{"compound": "calcium iodide CaI₂", "space_group": "P-3m1", "method": "r2SCAN+rVV10", "volume per atom [Å^3/atom]": 40.2}
{"compound": "ScGe₂Cl₆F", "space_group": "P-6m2", "method": "r2SCAN+rVV10", "net magnetization [μ_B/atom]": 0.00}
{"compound": "beta-MnS", "space_group": "F-43m", "method": "r2SCAN+rVV10", "volume per atom [Å^3/atom]": 21.0, "experiment": "volume = 21.95 Å³/atom (diffraction)"}
{"compound": "Ac-Ir-In compound AcIrIn₅", "space_group": "P4/mmm", "method": "linear response in PBEsol", "electron-phonon coupling strength": 0.30}
{"compound": "lithium yttrium selenide LiYSe₂", "space_group": "Cm", "method": "DFT-r2SCAN", "density [g/cc]": 4.48, "ΔE vs. competing phases [meV per atom]": 30, "cohesive energy [eV atom⁻¹]": 4.62}
{"compound": "Cs2SrHgSb2", "space_group": "Pmc21", "method": "r2SCAN+rVV10", "ΔE vs. competing phases [meV per atom]": 35}
{"compound": "Li2AgB", "space_group": "P-3m1", "method": "DFT-r2SCAN", "density [g/cc]": 3.95, "ΔE vs. competing phases [meV per atom]": 71, "cohesive energy [eV atom⁻¹]": 3.19, "density of states at the Fermi energy [per eV per atom]": 0.23}
{"compound": "thallium cadmium hafnium selenide Tl₂CdHfSe₄", "space_group": "C2/c", "method": "r2SCAN+rVV10", "larger of the average electron and hole effective masses [mₑ]": 0.49}
{"compound": "SrRh4Ga3Ge3", "space_group": "P-6m2", "method": "DFT-r2SCAN", "enthalpy of formation [eV atom⁻¹]": -0.55}
{"compound": "magnesium nitride MgN₆", "space_group": "P6₃/m", "method": "DFT-PBEsol", "volume per atom [Å^3/atom]": 13.8}
{"compound": "lutetium chromium fluoride LuCrF₆", "space_group": "R-3", "method": "r2SCAN+U", "density [g/cc]": 6.81, "ΔE vs. competing phases [meV per atom]": 219}
{"compound": "Nb-W-Re-Ru compound Nb₄WRe₂Ru", "space_group": "I4/mmm", "method": "r2SCAN, for the best-conducting or the mean polarisation", "lowest plasmon energy ħω_p (highest-conductivity or averaged polarization) [eV]": 14.56}
{"compound": "neodymium titanium niobium oxide NdTiNbO₆", "space_group": "P2₁2₁2₁", "method": "r2SCAN, of the electrons alone, at long wavelengths", "refractive index": 2.316, "birefringence magnitude": 0.168}
{"compound": "Ca-Mg compound CaMg", "space_group": "Pm-3m", "method": "r2SCAN, for the best-conducting or the mean polarisation", "lowest plasmon energy ħω_p (highest-conductivity or averaged polarization) [eV]": 9.79}
{"compound": "gold scandium sulfide AuScS₂", "space_group": "R-3m", "method": "DFT-r2SCAN", "net magnetization [μ_B/atom]": 0.00}
{"compound": "ZrAl3-type Pd₃In", "method": "BEEF-vdW", "density [g/cc]": 10.66, "density of states at the Fermi energy [per eV per atom]": 0.21}
{"compound": "La-Cu compound LaCu₂", "space_group": "P6/mmm", "method": "DFT-r2SCAN", "net magnetization [μ_B/atom]": 0.00}
{"compound": "zirconium beryllium carbide Zr₃Be₂C₄", "space_group": "R-3m", "method": "r2SCAN+rVV10", "net magnetization [μ_B/atom]": 0.00}
{"compound": "Pd₂SbPo", "space_group": "P-6m2", "method": "DFT-r2SCAN", "flat-surface absorptance averaged over the solar spectrum [%]": 27, "localized surface plasmon resonance quality factor −ε_1/ε_2 at 633 nm": 0.95, "optical reflectance for 633 nm light [%]": 72, "visible light transmission (VLT) at 10 nm film thickness [%]": 29}
{"compound": "1T-HfS₂", "method": "r2SCAN+rVV10", "electron effective mass [mₑ]": 0.65}
{"compound": "lithium vanadium nitride LiV₃N₄", "space_group": "Cmmm", "system": "nonmagnetic calculation", "method": "DFT-r2SCAN", "shear modulus μ [GPa]": 196, "elastic modulus [GPa]": 476}
{"compound": "cesium aluminum oxide CsAlO₂", "space_group": "Immm", "method": "DFT-r2SCAN", "remark": "without LO-TO splitting", "highest Γ-point phonon frequency [1/cm]": 857}
{"compound": "potassium thorium antimonide K₂ThSb₂", "space_group": "P-3m1", "method": "r2SCAN+rVV10", "total (electronic + ionic) dielectric constant": 19.0}
{"compound": "platinum cadmium indium silicide Pt₄CdInSi", "space_group": "P4/mmm", "method": "DFT-r2SCAN", "ρ(300 K) [uOhm cm]": 5.8}